Calculated properties

## BeBaS2 [No. 156]
PET-OMat-S+D3(BJ) (machine-learned potential) results
remark: without LO-TO splitting
top zone-centre optical mode: 575 1/cm

## Zr2S3Se [P3m1]
HSE results
calculated Eg^dir: 1.838 eV

## Ta5W3 [No. 35]
PET-OMat-S (machine-learned potential) results
modulus of rigidity (Hill average): 59.97 GPa
polycrystalline Young's modulus (Hill): 164.8 GPa
polycrystalline Poisson's ratio ν (Hill average): 0.374
polycrystalline longitudinal sound velocity: 4.140 km s⁻¹
vt (polycrystal): 1.857 km s⁻¹
Debye temperature from elastic constants: 240.8 K

## Ni2CuSn [F-43m]
LDA results
enthalpy of formation: -0.03 eV per atom

## vacancy-ordered double perovskite Cs2TeCl6 [No. 225]
GGA-PBEsol results
mean atomic volume: 31.6 A^3/atom
observed: volume 31.69 Å³/atom (diffraction)

## ordered NiGe0.25Si0.75 [No. 6], under 8 GPa pressure
GGA-PBE results
longest Si–neighbour distance in the first coordination sphere: 2.691 Å
relative change in volume ΔV/V0: -4.505 %

## AlSrLi3Te4 [No. 215], (001)-plane biaxial strain: +2%, cell clamped out of plane
r²SCAN results
reciprocal of the direction-averaged inverse hole effective mass: 0.849 m_e

## HfAl2SrO6 [No. 123], under 3 GPa pressure
GGA-PBE results
calculated Eg^dir: 2.768 eV

## ordered PdGe0.25Si0.75 [No. 6], under biaxial strain of +3.6% in the (001) plane
PET-OMat-S (machine-learned potential) results
mean atomic volume: 15.9 A^3/atom

## MoW2Nb [No. 6], +1.5% axial strain in the [100] direction
GGA-PBEsol results
calculated E_gap: 0.00 eV

## Zn2MgO3 [No. 186]
GGA-PBE results
effective mass of electrons: 0.22 m_e

## MgCdSe2 [P3m1]
HSE results
calculated Eg^dir: 2.266 eV

## CuSn [No. 129]
GGA-PBEsol results
lowest optical phonon frequency at Γ (imaginary shown as negative): 43.53 1/cm

## TaRhSr4O8 [No. 12]
r²SCAN results
mean atomic volume: 14.2 A^3/atom

## SrHfMn2Ga10 [Pmmm], +1.2% biaxial strain in the (001) plane
LDA results
longest Mn–neighbour distance in the first coordination sphere: 2.466 Å
ε⊥ (normal to the (001) plane): -0.706 %

## ordered Ta0.5Nb0.5N [No. 156]
GGA-PBEsol results
mean atomic volume: 12.8 A^3/atom